{"compound": "lithium iron(III) diphosphate (LiFeP2O7)", "space_group": "P21", "system": "-3% uniaxial strain along [001]", "method": "SevenNet-l3i5 (machine-learned potential)", "remark": "not the ground state", "average volume per atom [Å3/atom]": 12.1, "measured": "unstrained LiFeP2O7 (P21): volume = 11.51 Å³/atom (diffraction)"}
{"compound": "ReSnSe4", "space_group": "P3m1", "method": "PBE", "remark": "doubtful: it includes the strain energy of another functional's geometry", "ΔE_f [eV atom⁻¹]": -0.05}
{"compound": "As2SiO5", "space_group": "Cmc21", "system": "on the lattice of Sb2SiO5", "method": "PBE0@PBE", "calculated smallest valence-to-conduction band gap at the same k-point [eV]": 5.476}
{"compound": "TiMo", "space_group": "Cmmm", "method": "r2SCAN", "average volume per atom [Å3/atom]": 15.8}
{"compound": "WHfSiGe", "space_group": "Pmmm", "method": "WC", "calculated band gap E_g [eV]": 0.00}
{"compound": "VTiSi2", "space_group": "Cmmm", "method": "PBE", "remark": "doubtful", "avg. Fermi velocity v_F [10⁵ m/s]": 3.334}
{"compound": "AsNbO4", "space_group": "P-4m2", "method": "PBEsol", "ΔE_f [eV atom⁻¹]": -1.83}
{"compound": "Sc2Pb2Te5", "space_group": "Cm", "method": "SevenNet-l3i5 (machine-learned potential)", "average volume per atom [Å3/atom]": 33.7}
{"compound": "Na4Br3Cl", "space_group": "Pm-3m", "system": "+2% biaxial strain in the (001) plane, other dimensions held", "method": "MACE-MPA-0 (machine-learned potential)", "strain energy per atom [meV/atom]": 3.007, "mean in-plane stress (negative in compression) [GPa]": 0.844}
{"compound": "CeRu2Si2", "space_group": "I4/mmm", "system": "-1.5% biaxial strain in the (001) plane", "method": "PBEsol", "electronic density of states near the Fermi level (within about 0.2 eV) [states/eV per atom]": 1.155, "strain energy per atom [meV/atom]": 8.076, "mean in-plane stress (negative in compression) [GPa]": -4.863}
{"compound": "SnGe7Se8", "space_group": "Cm", "system": "+0.8% biaxial strain in the (001) plane", "method": "rVV10", "hole eff. mass (directional harmonic avg.) [m_0]": 0.466, "strain energy per atom [meV/atom]": 0.821, "mean in-plane stress (negative in compression) [GPa]": 0.638}
{"compound": "Cu2ZnSnO4", "space_group": "P-3m1", "method": "PBEsol", "average volume per atom [Å3/atom]": 13.1}
{"compound": "Al3BP4", "space_group": "P-43m", "method": "PBE", "total (electronic + ionic) dielectric constant": 11.1}
{"compound": "ScCuOTe", "space_group": "Pmm2", "method": "SevenNet-0 (machine-learned potential)", "remark": "doubtful: it relaxed to a cell whose proportions differ from the given one's by over 8%", "average volume per atom [Å3/atom]": 18.7}
{"compound": "Ni2Fe3Mn3", "space_group": "P4mm", "method": "SevenNet-0 (machine-learned potential)", "average volume per atom [Å3/atom]": 10.8}
{"compound": "lead zirconium oxide (PbZrO3)", "space_group": "Pm-3m", "system": "on the lattice of PbTiO3", "method": "LAK", "remark": "without LO-TO splitting", "maximum zone-center phonon frequency (no LO-TO splitting) [1/cm]": 752}
{"compound": "CdGe2CuO4", "space_group": "P4mm", "system": "at 1 GPa", "method": "rev-vdW-DF2", "electronic density of states near the Fermi level (within about 0.2 eV) [states/eV per atom]": 0.143}
{"compound": "Pb2AlBiO6", "space_group": "Fm-3m", "system": "at 12 GPa", "method": "HSE06@PBE", "calculated smallest valence-to-conduction band gap at the same k-point [eV]": 2.444}
{"compound": "Sn3SiO8", "space_group": "R-3", "system": "+0.8% biaxial strain in the (0001) plane", "method": "mBJ", "CBM effective mass [m_0]": 0.24}
{"compound": "NiSiAs", "space_group": "F-43m", "method": "LDA", "ΔE_f [eV atom⁻¹]": -0.20}
{"compound": "SrRu2TiO6", "space_group": "P4/mmm", "method": "LDA", "net magnetization [μ_B/atom]": 0.09}
{"compound": "spinel CoNi2O4", "space_group": "Fd-3m", "method": "r2SCAN", "lattice parameter a [Å]": 8.146, "density [g/cc]": 5.907, "average nearest-neighbor distance ⟨d_NN⟩ [Å]": 1.920}
{"compound": "La2ScRuO6", "space_group": "P4/mmm", "system": "at 6 GPa", "method": "r2SCAN", "net magnetization [μ_B/atom]": 0.10}
{"compound": "HfTi3Si8", "space_group": "Imm2", "method": "MACE-MPA-0 (machine-learned potential)", "remark": "without LO-TO splitting", "maximum zone-center phonon frequency (no LO-TO splitting) [1/cm]": 413}